Relaxed structures from a DFT study of Bi on Nb's site in Nb2O5 (C2/c)

They can include metastable forms and reference structures, such as a clean host or a free molecule. Learned potentials proposed many of the starting structures, and made any amorphous part.

A periodic cell (BiNb47O120, charge -2), relaxed in r2SCAN:
168
Lattice="-12.7944 0 -0.0595 -3.5454 7.3394 -10.813 -3.5454 -7.3394 -10.813" pbc="T T T"
O -7.761 0.226 -20.362
O -10.355 -0.343 -19.596
O -12.853 0.264 -19.133
O -15.667 -0.272 -18.771
O -11.757 -2.089 -18.26
O -18.148 0.353 -18.074
Nb -9.944 -1.166 -17.61
O -8.156 -0.46 -17.566
Nb -16.352 1.283 -17.571
Nb -12.779 1.251 -17.601
Nb -6.373 -1.207 -17.535
O -14.55 1.982 -17.538
O -17.353 -2.096 -16.936
O -10.957 0.369 -16.942
O -17.364 2.837 -16.935
O -7.096 -2.743 -16.41
O -13.463 -0.288 -16.421
O -7.072 2.173 -16.404
O -9.948 -2.172 -16.076
O -16.314 0.285 -16.029
O -9.935 2.726 -16.044
O -12.458 -2.827 -15.577
O -12.446 2.075 -15.556
O -6.065 -0.38 -15.479
O -8.863 -4.446 -14.894
Nb -10.648 -3.706 -14.901
Nb -7.082 -3.717 -14.861
O -15.262 -2.001 -14.923
Nb -17.042 -1.259 -14.902
Nb -13.472 -1.294 -14.886
O -8.852 0.454 -14.896
Nb -10.647 1.173 -14.9
Nb -7.075 1.187 -14.868
O -15.272 2.905 -14.897
Nb -13.479 3.621 -14.918
Nb -17.05 3.651 -14.888
O -11.666 -0.36 -14.268
O -11.65 4.498 -14.263
O -5.289 -2.805 -14.204
O -5.268 2.093 -14.194
O -14.126 -4.517 -13.891
O -14.155 5.139 -13.762
O -7.813 -2.161 -13.725
O -14.208 0.277 -13.745
O -7.788 2.737 -13.716
O -17.061 -5.146 -13.402
O -10.629 -2.735 -13.366
O -17.045 -0.278 -13.364
O -10.621 2.142 -13.354
O -17.044 4.645 -13.362
O -13.135 -2.049 -12.891
O -13.152 2.784 -12.872
O -6.79 -4.518 -12.834
O -6.779 0.372 -12.825
O -6.771 5.283 -12.821
O -16.015 -2.802 -12.282
Nb -11.395 -6.069 -12.195
Nb -7.838 -6.049 -12.202
O -9.617 -5.322 -12.22
Nb -14.277 -3.703 -12.233
Nb -4.96 -3.602 -12.161
Nb -11.42 -1.204 -12.202
Nb -7.833 -1.167 -12.192
O -9.601 -0.455 -12.228
Nb -14.187 1.265 -12.217
Nb -4.969 1.264 -12.158
O -15.979 1.99 -12.208
Nb -11.34 3.681 -12.198
Nb -7.779 3.731 -12.182
O -9.562 4.439 -12.194
Nb -14.165 6.153 -12.222
Nb -4.967 6.202 -12.132
O -12.337 5.209 -11.618
O -12.397 -4.529 -11.536
O -6.008 -2.083 -11.514
O -12.395 0.37 -11.538
O -5.993 2.811 -11.51
O -15.008 -5.163 -11.408
O -14.914 4.556 -11.101
O -8.534 -2.701 -11.018
O -14.906 -0.275 -11.038
O -8.517 2.17 -11.032
O -8.548 7.074 -11.04
O -11.336 -7.049 -10.662
O -11.343 -2.14 -10.651
O -4.977 5.141 -10.654
O -4.961 -4.612 -10.63
O -4.971 0.291 -10.619
O -11.348 2.716 -10.644
O -13.763 6.778 -10.309
O -7.564 -5.237 -10.183
O -13.91 -2.827 -10.183
O -13.88 2.09 -10.16
O -7.494 -0.355 -10.144
O -7.491 4.54 -10.143
Bi -15.011 -6.188 -9.516
Nb -5.759 -6.139 -9.485
O -10.312 -4.419 -9.492
Nb -12.107 -3.698 -9.493
Nb -8.54 -3.692 -9.482
O -3.909 -1.967 -9.474
Nb -14.904 -1.272 -9.513
Nb -5.701 -1.267 -9.474
O -10.293 0.452 -9.487
Nb -12.08 1.185 -9.494
Nb -8.516 1.191 -9.495
Nb -14.895 3.647 -9.53
Nb -5.684 3.627 -9.471
O -10.299 5.331 -9.522
Nb -12.096 6.085 -9.495
Nb -8.537 6.085 -9.503
O -3.892 2.919 -9.443
O -6.712 -2.809 -8.819
O -13.11 -0.353 -8.849
O -6.705 2.085 -8.823
O -13.082 4.505 -8.843
O -13.004 -5.194 -8.731
O -9.228 2.743 -8.355
O -2.974 -4.404 -8.306
O -9.239 -2.147 -8.323
O -2.834 0.287 -8.299
O -2.778 5.218 -8.314
O -12.068 -2.671 -7.974
O -5.671 -5.16 -7.912
O -5.684 -0.28 -7.938
O -12.072 2.153 -7.948
O -5.673 4.632 -7.949
O -8.219 -4.541 -7.454
O -14.589 -2.046 -7.454
O -14.597 2.815 -7.46
O -8.201 0.372 -7.446
Nb -6.382 -3.648 -6.779
Nb -12.784 -1.175 -6.791
Nb -9.215 -1.174 -6.777
O -11 -0.437 -6.772
Nb -6.397 1.26 -6.773
Nb -2.824 1.268 -6.764
O -4.611 1.994 -6.77
Nb -12.792 3.712 -6.803
Nb -9.222 3.714 -6.807
O -11.008 4.442 -6.803
Nb -2.836 -3.586 -6.726
O -4.634 -2.858 -6.685
O -7.428 -2.091 -6.128
O -13.812 0.377 -6.142
O -7.416 2.808 -6.141
O -9.93 2.129 -5.699
O -9.948 -2.732 -5.64
O -3.533 -0.272 -5.597
O -12.777 2.725 -5.267
O -12.778 -2.153 -5.25
O -6.384 0.272 -5.243
O -2.507 -2.78 -4.656
O -8.909 -0.362 -4.743
O -2.515 2.09 -4.713
O -5.323 -1.983 -4.05
Nb -7.125 -1.274 -4.076
O -11.715 0.469 -4.083
Nb -13.504 1.184 -4.106
Nb -9.935 1.221 -4.115
Nb -3.55 -1.244 -4.048
O -8.11 2.074 -3.455
O -1.731 -0.345 -3.37
O -4.282 0.305 -2.929
O -7.119 -0.288 -2.543
O -9.631 0.373 -2.08
O -12.407 -0.465 -1.393
O -2.51 0.377 -0.734

A periodic cell (BiNb47O120, charge -1, atomic moments summing to 0.9 μB), relaxed in r2SCAN with forces of up to 0.18 eV/Å left:
168
Lattice="-12.7944 0 -0.0595 -3.5454 7.3394 -10.813 -3.5454 -7.3394 -10.813" pbc="T T T"
O -7.643 0.287 -20.302
O -10.313 -0.358 -19.611
O -12.821 0.265 -19.132
O -15.674 -0.274 -18.778
O -11.761 -2.095 -18.258
O -18.171 0.363 -18.165
Nb -9.956 -1.186 -17.593
O -8.17 -0.468 -17.558
Nb -12.773 1.25 -17.598
Nb -16.338 1.28 -17.575
O -14.552 1.99 -17.564
Nb -6.391 -1.215 -17.549
O -17.371 -2.097 -16.949
O -10.97 0.358 -16.935
O -17.375 2.821 -16.946
O -7.107 -2.748 -16.408
O -13.488 -0.29 -16.426
O -7.096 2.173 -16.405
O -9.95 -2.177 -16.06
O -16.337 0.273 -16.051
O -9.945 2.721 -16.043
O -12.466 -2.824 -15.571
O -12.459 2.072 -15.554
O -6.073 -0.377 -15.507
O -8.879 -4.451 -14.886
Nb -10.666 -3.718 -14.892
Nb -7.096 -3.727 -14.864
O -15.277 -2.004 -14.922
Nb -17.06 -1.276 -14.905
Nb -13.489 -1.291 -14.893
O -8.87 0.448 -14.887
Nb -10.659 1.171 -14.89
Nb -7.089 1.178 -14.876
O -15.28 2.895 -14.907
Nb -17.059 3.633 -14.9
Nb -13.489 3.619 -14.914
O -11.683 -0.368 -14.25
O -5.301 -2.814 -14.206
O -5.287 2.085 -14.201
O -11.674 4.509 -14.247
O -14.172 -4.552 -13.852
O -14.188 5.143 -13.758
O -7.82 -2.173 -13.719
O -14.214 0.269 -13.744
O -7.806 2.723 -13.715
O -17.063 -5.159 -13.393
O -10.648 -2.735 -13.36
O -17.058 -0.282 -13.376
O -10.642 2.148 -13.351
O -17.057 4.624 -13.372
O -13.166 -2.083 -12.87
O -13.17 2.789 -12.868
O -6.79 -4.529 -12.829
O -6.786 0.359 -12.829
O -6.784 5.263 -12.825
O -16.018 -2.831 -12.268
Nb -11.395 -6.074 -12.19
Nb -7.828 -6.064 -12.186
O -9.61 -5.34 -12.199
Nb -14.266 -3.685 -12.231
Nb -4.974 -3.619 -12.155
Nb -11.408 -1.195 -12.206
Nb -7.824 -1.18 -12.188
O -9.604 -0.462 -12.207
Nb -14.2 1.26 -12.215
Nb -4.98 1.259 -12.16
O -15.99 1.984 -12.213
Nb -11.365 3.69 -12.194
Nb -7.798 3.714 -12.182
O -9.582 4.43 -12.19
Nb -14.194 6.153 -12.224
Nb -4.982 6.173 -12.146
O -12.374 5.225 -11.577
O -12.4 -4.532 -11.535
O -6.016 -2.09 -11.508
O -12.402 0.362 -11.541
O -6.003 2.802 -11.511
O -15.001 -5.173 -11.335
O -14.926 4.563 -11.089
O -8.539 -2.716 -11.02
O -14.917 -0.283 -11.043
O -8.525 2.161 -11.027
O -8.541 7.061 -11.028
O -11.357 -7.063 -10.661
O -11.363 -2.147 -10.653
O -11.364 2.712 -10.652
O -4.964 -4.619 -10.623
O -4.979 0.278 -10.625
O -4.984 5.149 -10.64
O -13.83 6.823 -10.265
O -7.539 -5.246 -10.159
O -13.916 -2.83 -10.172
O -13.892 2.076 -10.165
O -7.501 -0.365 -10.141
O -7.499 4.526 -10.138
Bi -14.949 -6.151 -9.492
Nb -5.732 -6.156 -9.471
O -10.31 -4.428 -9.487
Nb -12.089 -3.683 -9.503
Nb -8.53 -3.703 -9.484
O -3.915 -1.98 -9.468
Nb -14.914 -1.275 -9.516
Nb -5.703 -1.269 -9.469
O -10.304 0.445 -9.49
Nb -12.089 1.175 -9.496
Nb -8.523 1.179 -9.492
O -3.906 2.903 -9.451
Nb -14.91 3.628 -9.531
Nb -5.694 3.619 -9.467
O -10.307 5.331 -9.505
Nb -12.102 6.071 -9.495
Nb -8.533 6.07 -9.495
O -13.034 -5.21 -8.765
O -6.72 -2.81 -8.815
O -13.117 -0.363 -8.847
O -6.717 2.078 -8.82
O -13.103 4.505 -8.845
O -2.963 -4.461 -8.304
O -9.243 -2.159 -8.322
O -2.844 0.277 -8.295
O -9.239 2.726 -8.341
O -2.815 5.188 -8.306
O -12.076 -2.69 -7.967
O -12.083 2.153 -7.956
O -5.692 -5.165 -7.919
O -5.69 -0.281 -7.936
O -5.683 4.615 -7.939
O -14.602 -2.061 -7.456
O -14.609 2.805 -7.467
O -8.221 -4.538 -7.442
O -8.208 0.362 -7.445
Nb -6.403 -3.642 -6.771
Nb -12.797 -1.177 -6.79
Nb -9.227 -1.179 -6.783
O -11.012 -0.446 -6.783
Nb -6.407 1.259 -6.771
Nb -2.835 1.264 -6.764
O -4.622 1.988 -6.767
Nb -12.804 3.706 -6.803
Nb -9.235 3.705 -6.801
O -11.02 4.434 -6.801
Nb -2.848 -3.589 -6.725
O -4.638 -2.867 -6.715
O -7.434 -2.091 -6.123
O -13.826 0.367 -6.145
O -7.426 2.805 -6.131
O -9.942 2.141 -5.671
O -9.953 -2.733 -5.635
O -3.551 -0.278 -5.596
O -12.794 -2.163 -5.255
O -12.795 2.717 -5.269
O -6.397 0.271 -5.241
O -2.522 -2.795 -4.682
O -8.919 -0.364 -4.746
O -2.527 2.079 -4.712
O -5.334 -1.99 -4.057
Nb -7.128 -1.273 -4.073
Nb -3.557 -1.252 -4.052
O -11.73 0.456 -4.096
Nb -13.517 1.179 -4.103
Nb -9.948 1.198 -4.109
O -1.746 -0.356 -3.381
O -8.131 2.074 -3.439
O -4.281 0.289 -2.912
O -7.117 -0.285 -2.543
O -9.637 0.361 -2.074
O -12.433 -0.468 -1.405
O -2.489 0.363 -0.713

A periodic cell (BiNb19O50, charge +2), relaxed in r2SCAN with forces of up to 0.25 eV/Å left:
70
Lattice="6.3972 -7.3394 0.0298 -7.8231 -2.4465 5.3619 -4.9713 -7.3394 -5.4214" pbc="T T T"
O 1.049 -14.047 -4.511
Nb -0.862 -13.396 -4.056
Nb -3.57 -10.955 -4.112
Bi -3.293 -6.152 -3.83
O -1.711 -15.018 -3.384
O -1.717 -10.146 -3.389
O 2.111 -11.912 -2.867
O -4.233 -9.42 -2.947
O -0.685 -12.505 -2.48
O -7.097 -10.061 -2.5
O -0.744 -7.592 -2.516
O -3.225 -11.796 -2.08
O 3.204 -9.429 -1.995
O -3.239 -6.959 -1.911
Nb -4.139 -13.268 -1.407
Nb -1.338 -10.867 -1.404
Nb -7.822 -8.538 -1.376
O -6.036 -7.779 -1.41
Nb 2.192 -6.1 -1.405
O -5.989 -12.816 -1.264
Nb 2.2 -10.96 -1.282
O 0.42 -10.185 -1.311
Nb -4.293 -8.597 -1.304
O 0.418 -5.304 -1.268
Nb -1.305 -6.06 -1.229
O -8.814 -11.827 -0.755
O -2.416 -9.409 -0.716
O 3.909 -6.964 -0.712
O -2.406 -4.529 -0.669
O -2.636 -14.429 -0.613
O 1.438 -2.731 -0.262
O -4.946 -10.149 -0.239
O 1.421 -7.599 -0.177
O -4.941 -5.173 -0.223
O -5.931 -15.581 -0.057
O -1.473 -11.942 0.112
O -7.996 -14.291 0.19
O -7.783 -9.495 0.172
O -1.387 -2.146 0.214
O -1.375 -7.075 0.268
O -10.31 -10.248 0.605
O -4.007 -12.724 0.68
O -3.92 -7.733 0.657
O 2.404 -5.246 0.738
O -3.917 -2.786 0.678
O -6.73 -11.81 1.34
Nb -8.489 -11.045 1.316
O -0.334 -9.355 1.349
O -6.72 -6.894 1.27
Nb -4.929 -6.173 1.306
Nb -8.444 -6.06 1.289
Nb -4.948 -11.108 1.355
Nb -2.121 -8.635 1.383
Nb 1.42 -8.569 1.359
O -0.346 -4.411 1.395
Nb -2.139 -3.693 1.368
O -3.179 -10.176 1.972
O -3.129 -5.256 1.997
O -9.382 -7.651 2.094
O -5.724 -9.529 2.432
O -5.654 -4.628 2.425
O 0.723 -7.085 2.591
O -8.508 -5.143 2.843
O -2.148 -7.644 2.907
O -4.651 -6.982 3.338
O -4.634 -2.075 3.361
O -1.051 -10.3 3.92
Nb -5.657 -3.629 3.948
Nb -2.852 -6.062 4.039
Nb -2.835 -10.957 4.07

A periodic cell (BiNb19O50, charge +2), relaxed in r2SCAN with forces of up to 0.58 eV/Å left:
70
Lattice="6.3972 -7.3394 0.0298 -7.8231 -2.4465 5.3619 -4.9713 -7.3394 -5.4214" pbc="T T T"
Nb -3.502 -11.004 -4.169
Nb -0.724 -13.506 -4.065
O -5.429 -7.06 -4.103
Bi -3.472 -6.443 -3.951
O -1.774 -15.011 -3.358
O -1.706 -10.173 -3.437
O -4.221 -9.46 -2.972
O 2.033 -11.66 -2.905
O -0.654 -12.468 -2.555
O -0.776 -7.604 -2.589
O -7.102 -10.064 -2.542
O -3.209 -11.816 -2.112
O 3.225 -9.397 -1.984
O -3.305 -6.952 -1.963
Nb -4.135 -13.248 -1.393
Nb -1.33 -10.933 -1.394
Nb -7.832 -8.561 -1.398
O -6.061 -7.82 -1.366
Nb 2.178 -6.068 -1.371
O 0.381 -5.334 -1.354
O -5.992 -12.827 -1.263
O 0.395 -10.152 -1.27
Nb -4.305 -8.641 -1.343
Nb -1.369 -6.059 -1.345
Nb 2.192 -10.873 -1.171
O -8.821 -11.886 -0.79
O -2.445 -9.455 -0.738
O 3.928 -7.005 -0.692
O -2.417 -4.521 -0.693
O -2.672 -14.457 -0.627
O -4.937 -5.195 -0.3
O 1.424 -2.797 -0.337
O -4.992 -10.136 -0.239
O 1.4 -7.586 -0.173
O -7.935 -14.455 0.055
O -1.422 -12.022 0.084
O -7.802 -9.546 0.138
O -1.407 -7.093 0.15
O -1.38 -2.192 0.176
O -10.29 -10.367 0.501
O -3.892 -12.565 0.639
O -3.933 -7.745 0.627
O -3.924 -2.759 0.642
O 2.429 -5.265 0.687
O -5.691 -14.314 1.066
O -6.754 -6.915 1.241
Nb -4.961 -6.202 1.242
O -6.689 -11.831 1.34
Nb -8.442 -11.102 1.281
Nb -2.114 -8.63 1.312
Nb -8.514 -6.144 1.303
Nb -2.083 -3.733 1.346
Nb -4.921 -11.05 1.375
O -0.34 -9.365 1.352
Nb 1.394 -8.518 1.381
O -0.313 -4.437 1.4
O -3.142 -5.262 1.942
O -3.147 -10.152 1.987
O -9.574 -7.688 2.016
O -5.684 -4.648 2.337
O -5.71 -9.525 2.467
O 0.671 -7.089 2.61
O -2.112 -7.626 2.833
O -8.489 -5.148 2.823
O -4.659 -6.995 3.28
O -4.645 -2.124 3.33
Nb -5.665 -3.687 3.881
Nb -2.848 -6.098 3.973
Nb -2.8 -10.955 4.062
O -1.008 -10.202 4.052

A periodic cell (BiNb19O50, charge +2), relaxed in HSE06 with forces of up to 0.12 eV/Å left:
70
Lattice="6.3972 -7.3394 0.0298 -7.8231 -2.4465 5.3619 -4.9713 -7.3394 -5.4214" pbc="T T T"
Nb -0.836 -13.485 -4.071
Nb -3.519 -11.03 -4.053
O -5.516 -6.98 -4.089
Bi -3.641 -6.354 -4.07
O -1.785 -15.018 -3.357
O -1.717 -10.118 -3.383
O 2.909 -11.849 -2.933
O -4.236 -9.53 -2.839
O -0.818 -7.471 -2.694
O -0.719 -12.509 -2.589
O -7.152 -10.035 -2.61
O -3.313 -7.002 -2.075
O -3.177 -11.922 -1.974
O 3.162 -9.416 -1.971
Nb -1.471 -10.956 -1.454
O 0.457 -10.457 -1.476
O -6.059 -12.752 -1.378
Nb -7.863 -8.523 -1.397
O -6.061 -7.908 -1.36
Nb 2.152 -6.077 -1.357
O 0.33 -5.447 -1.351
Nb -4.305 -13.46 -1.268
Nb -4.307 -8.594 -1.325
Nb -1.43 -6.088 -1.312
Nb 2.232 -10.839 -1.087
O -8.845 -11.919 -0.728
O -2.413 -9.459 -0.735
O 3.912 -7.011 -0.689
O -2.44 -14.355 -0.614
O -2.425 -4.567 -0.601
O -5 -14.956 -0.271
O -4.913 -5.219 -0.222
O -4.945 -10.072 -0.144
O 1.43 -7.602 -0.114
O 1.451 -2.77 -0.136
O -7.841 -14.435 0.095
O -7.852 -9.553 0.066
O -1.457 -7.106 0.121
O -1.472 -2.206 0.132
O -1.373 -11.861 0.152
O -10.322 -10.269 0.548
O -3.924 -12.521 0.637
O -3.945 -7.702 0.64
O -3.983 -2.786 0.624
O 2.431 -5.24 0.69
Nb -8.443 -5.919 1.204
O -6.736 -11.705 1.345
Nb -8.507 -11.04 1.265
Nb -2.172 -8.624 1.346
O -6.766 -6.787 1.307
Nb -4.938 -6.161 1.293
Nb -4.954 -11.037 1.371
O -0.373 -9.249 1.355
Nb 1.357 -8.473 1.432
O -0.328 -4.377 1.406
Nb -2.09 -3.744 1.376
O -3.174 -10.118 2.015
O -3.172 -5.236 1.99
O -9.908 -7.373 2.198
O -5.683 -9.521 2.529
O -5.653 -4.66 2.487
O 0.723 -7.027 2.566
O -2.172 -7.607 2.804
O -8.541 -5.082 2.77
O -4.677 -2.13 3.343
O -4.669 -7.024 3.352
Nb -2.866 -6.111 4.03
Nb -5.647 -3.675 3.972
Nb -2.839 -10.955 4.077
O -7.435 -3.005 4.056

A periodic cell (BiNb19O50), relaxed in HSE06:
70
Lattice="6.3972 -7.3394 0.0298 -7.8231 -2.4465 5.3619 -4.9713 -7.3394 -5.4214" pbc="T T T"
Nb -0.734 -13.496 -4.06
Nb -3.528 -11.063 -4.051
O -5.404 -6.878 -4.074
Bi -3.508 -6.128 -3.972
O -1.739 -15.018 -3.389
O -1.737 -10.123 -3.388
O 2.108 -11.885 -2.812
O -4.231 -9.524 -2.831
O -0.739 -12.488 -2.582
O -7.138 -10.043 -2.62
O -0.77 -7.581 -2.594
O -3.235 -11.908 -2.01
O 3.161 -9.438 -1.988
O -3.264 -6.981 -2.023
O -6.058 -12.742 -1.406
Nb -1.469 -10.989 -1.389
Nb -7.847 -8.535 -1.392
O -6.041 -7.912 -1.356
Nb -4.285 -13.477 -1.342
Nb 2.135 -10.929 -1.289
O 0.341 -10.331 -1.333
Nb -4.263 -8.568 -1.337
Nb -1.395 -6.054 -1.339
Nb 2.187 -6.083 -1.336
O 0.381 -5.433 -1.328
O -2.423 -14.348 -0.688
O -8.835 -11.907 -0.726
O -2.448 -9.45 -0.703
O 3.951 -7.003 -0.676
O -2.444 -4.557 -0.708
O -4.987 -14.94 -0.313
O -4.936 -10.066 -0.137
O 1.464 -7.616 -0.132
O -4.935 -5.15 -0.146
O 1.462 -2.739 -0.11
O -7.84 -14.418 0.086
O -1.459 -11.952 0.123
O -7.853 -9.53 0.086
O -1.458 -7.078 0.109
O -1.458 -2.185 0.108
O -10.328 -10.207 0.6
O -3.958 -12.58 0.681
O -3.946 -7.673 0.662
O 2.446 -5.236 0.693
O -3.95 -2.777 0.66
O -6.749 -11.679 1.327
Nb -4.954 -11.061 1.348
Nb -8.552 -11.047 1.304
Nb -2.155 -8.607 1.33
O -6.739 -6.779 1.316
Nb -8.514 -6.108 1.278
Nb -4.938 -6.144 1.332
O -0.362 -4.337 1.34
Nb -2.155 -3.704 1.332
O -0.356 -9.224 1.353
Nb 1.436 -8.567 1.371
O -3.158 -10.12 1.998
O -9.505 -7.651 1.996
O -3.159 -5.224 1.991
O 0.758 -7.048 2.534
O -5.65 -9.525 2.55
O -5.644 -4.649 2.557
O -2.17 -7.596 2.795
O -8.556 -5.139 2.771
O -4.653 -7.013 3.357
O -4.66 -2.122 3.357
Nb -2.856 -10.973 4.032
O -1.059 -10.349 4.043
Nb -2.854 -6.08 4.029
Nb -5.661 -3.641 4.031

A periodic cell (BiNb19O50, charge -1, net moment 1 μB), relaxed in HSE06 with forces of up to 0.11 eV/Å left:
70
Lattice="6.3972 -7.3394 0.0298 -7.8231 -2.4465 5.3619 -4.9713 -7.3394 -5.4214" pbc="T T T"
Nb -0.763 -13.49 -4.061
O -5.52 -6.961 -4.096
Nb -3.531 -11.051 -4.048
Bi -3.557 -6.151 -4.027
O -1.768 -15.02 -3.374
O -1.723 -10.132 -3.403
O 2.066 -11.824 -2.806
O -4.211 -9.502 -2.839
O -0.728 -12.49 -2.567
O -7.132 -10.035 -2.615
O -0.779 -7.589 -2.599
O -3.221 -11.88 -2.025
O 3.169 -9.424 -1.982
O -3.246 -7.01 -1.9
Nb -4.299 -13.473 -1.362
O -6.061 -12.705 -1.429
Nb -1.467 -11.001 -1.384
Nb -7.838 -8.522 -1.389
Nb 2.124 -10.921 -1.286
O 0.333 -10.307 -1.312
Nb -4.248 -8.56 -1.324
O -6.036 -7.905 -1.346
Nb -1.424 -6.064 -1.331
Nb 2.169 -6.082 -1.345
O 0.37 -5.451 -1.321
O -8.811 -11.934 -0.763
O -2.423 -14.341 -0.684
O -2.439 -9.45 -0.683
O 3.934 -7.002 -0.687
O -2.446 -4.553 -0.694
O -5.002 -14.92 -0.425
O -4.924 -10.07 -0.127
O 1.465 -7.632 -0.147
O -4.932 -5.15 -0.144
O 1.46 -2.752 -0.127
O -7.83 -14.426 0.093
O -1.446 -11.947 0.127
O -7.834 -9.526 0.081
O -1.437 -7.074 0.138
O -1.461 -2.191 0.105
O -10.255 -10.289 0.535
O -3.957 -12.589 0.679
O -3.947 -7.684 0.692
O 2.418 -5.232 0.678
O -3.945 -2.768 0.692
O -6.737 -11.687 1.306
Nb -8.555 -11.052 1.297
Nb -2.148 -8.612 1.328
O -6.737 -6.779 1.319
Nb -8.527 -6.118 1.299
Nb -4.945 -6.147 1.336
O -0.363 -4.322 1.344
Nb -2.162 -3.702 1.34
Nb -4.955 -11.069 1.355
O -0.353 -9.231 1.375
Nb 1.437 -8.557 1.374
O -3.154 -10.118 2.006
O -9.453 -7.617 2.043
O -3.148 -5.231 1.987
O -5.663 -9.526 2.54
O 0.761 -7.007 2.487
O -5.628 -4.66 2.549
O -2.163 -7.602 2.799
O -8.547 -5.108 2.772
O -4.653 -7.019 3.358
O -4.661 -2.117 3.363
Nb -2.854 -10.964 4.038
Nb -2.837 -6.094 4.025
Nb -5.651 -3.643 4.031
O -1.047 -10.344 4.059

A periodic cell (BiNb19O50, charge -2), relaxed in HSE06 with forces of up to 0.17 eV/Å left:
70
Lattice="6.3972 -7.3394 0.0298 -7.8231 -2.4465 5.3619 -4.9713 -7.3394 -5.4214" pbc="T T T"
Nb -0.788 -13.469 -4.068
O -5.646 -7.035 -4.147
Bi -3.621 -6.176 -4.056
Nb -3.53 -11.027 -4.041
O -1.802 -15.007 -3.355
O -1.698 -10.13 -3.418
O 2.047 -11.754 -2.803
O -4.18 -9.463 -2.844
O -7.122 -10.011 -2.614
O -0.78 -7.585 -2.598
O -0.701 -12.49 -2.545
O -3.198 -11.84 -2.042
O 3.178 -9.397 -1.979
O -3.222 -7.022 -1.788
Nb -4.308 -13.471 -1.367
O -6.058 -12.656 -1.442
Nb -1.461 -11.012 -1.381
Nb -7.825 -8.5 -1.388
Nb 2.155 -6.066 -1.357
Nb 2.118 -10.899 -1.283
O 0.331 -10.275 -1.295
Nb -4.232 -8.551 -1.297
O -6.021 -7.885 -1.342
Nb -1.449 -6.066 -1.317
O 0.364 -5.454 -1.315
O -8.786 -11.949 -0.805
O -2.419 -14.326 -0.677
O -2.422 -9.443 -0.659
O 3.913 -6.988 -0.706
O -2.443 -4.54 -0.68
O -5.013 -14.883 -0.488
O 1.465 -7.634 -0.16
O -4.908 -10.064 -0.117
O -4.923 -5.139 -0.142
O 1.465 -2.744 -0.133
O -7.824 -14.418 0.101
O -1.427 -11.935 0.134
O -7.801 -9.51 0.075
O -1.463 -2.189 0.097
O -1.405 -7.059 0.173
O -10.175 -10.329 0.48
O -3.947 -12.578 0.682
O -3.945 -7.684 0.723
O 2.392 -5.218 0.663
O -3.936 -2.749 0.719
O -6.72 -11.685 1.286
Nb -8.554 -11.043 1.292
Nb -2.131 -8.61 1.326
O -6.734 -6.769 1.322
Nb -8.54 -6.118 1.323
Nb -4.949 -6.14 1.34
O -0.358 -4.292 1.348
Nb -2.165 -3.688 1.345
Nb -4.954 -11.066 1.37
O -0.344 -9.231 1.407
Nb 1.444 -8.53 1.378
O -3.143 -10.105 2.018
O -3.132 -5.227 1.983
O -9.416 -7.585 2.085
O -5.673 -9.514 2.525
O 0.76 -6.963 2.453
O -5.61 -4.654 2.54
O -2.158 -7.598 2.805
O -8.536 -5.072 2.778
O -4.656 -7.011 3.356
O -4.653 -2.102 3.372
Nb -2.843 -10.937 4.049
Nb -2.807 -6.094 4.018
Nb -5.629 -3.635 4.034
O -1.029 -10.327 4.08

A periodic cell (BiNb19O50, charge +1, net moment 1 μB), relaxed in HSE06 with forces of up to 0.17 eV/Å left:
70
Lattice="6.3972 -7.3394 0.0298 -7.8231 -2.4465 5.3619 -4.9713 -7.3394 -5.4214" pbc="T T T"
Nb -0.745 -13.488 -4.053
Nb -3.518 -11.021 -4.086
O -5.407 -6.882 -4.062
Bi -3.515 -6.19 -3.864
O -1.741 -15.004 -3.379
O -1.73 -10.106 -3.388
O 2.107 -11.882 -2.83
O -4.225 -9.495 -2.841
O -0.747 -12.471 -2.578
O -7.149 -10.042 -2.603
O -0.775 -7.572 -2.589
O -3.234 -11.848 -2.055
O 3.171 -9.446 -1.989
O -3.262 -6.997 -1.949
Nb -4.197 -13.344 -1.413
O -6.023 -12.812 -1.353
Nb -1.406 -10.944 -1.388
Nb -7.846 -8.548 -1.404
Nb 2.173 -10.942 -1.28
O 0.376 -10.309 -1.312
Nb -4.279 -8.603 -1.307
O -6.056 -7.907 -1.349
Nb -1.365 -6.058 -1.313
Nb 2.198 -6.085 -1.337
O 0.396 -5.42 -1.32
O -2.552 -14.388 -0.683
O -8.833 -11.904 -0.726
O -2.442 -9.451 -0.702
O 3.954 -6.999 -0.668
O -2.435 -4.553 -0.697
O -5.044 -15.046 -0.377
O -4.925 -5.158 -0.155
O -4.944 -10.092 -0.142
O 1.467 -7.596 -0.12
O 1.457 -2.717 -0.148
O -7.812 -14.426 0.093
O -1.486 -11.977 0.081
O -7.853 -9.525 0.083
O -1.443 -7.075 0.133
O -1.451 -2.184 0.112
O -10.336 -10.179 0.593
O -3.985 -12.606 0.661
O -3.948 -7.684 0.675
O 2.458 -5.207 0.694
O -3.944 -2.771 0.66
O -6.751 -11.677 1.339
Nb -8.54 -11.032 1.301
O -0.354 -9.225 1.349
Nb -2.157 -8.607 1.344
O -6.752 -6.775 1.295
Nb -8.531 -6.115 1.275
Nb -4.942 -6.149 1.328
Nb -2.148 -3.704 1.337
Nb -4.953 -11.073 1.363
Nb 1.432 -8.573 1.366
O -0.349 -4.319 1.36
O -3.163 -10.13 1.993
O -9.529 -7.665 2.006
O -3.144 -5.223 1.99
O 0.763 -7.028 2.545
O -5.641 -4.643 2.532
O -5.649 -9.528 2.551
O -2.17 -7.602 2.808
O -8.563 -5.146 2.762
O -4.672 -2.112 3.346
O -4.644 -7.005 3.363
Nb -2.854 -10.97 4.036
O -1.061 -10.349 4.023
Nb -2.86 -6.09 4.037
Nb -5.665 -3.635 4.003
